NaFeF3 (Pnma): calculated and measured properties

### Curie-Weiss temperature
| source | value | notes |
|---|---|---|
| measured | -124 K | from the magnetic susceptibility, on a powder |
| r2SCAN+U | -100 K | calculated |

### Néel temperature
| source | value | notes |
|---|---|---|
| measured | 90 K | - |
| r2SCAN+U | 70 K | calculated |